First-principles data

GFN1-xTB (tight binding) gives wurtzite GaP in P63mc (+0.75% biaxial strain in the (0001) plane) an atomic volume of 22.8 Å³ per atom. When unstrained GaP (F-43m) is measured, the volume is 20.24 Å³/atom (diffraction).

DFT-PBEsol predicts that Au3Cu4 in Imm2, #44 (+2% biaxial strain in the (001) plane) has an atomic volume of 14.0 Å³ per atom.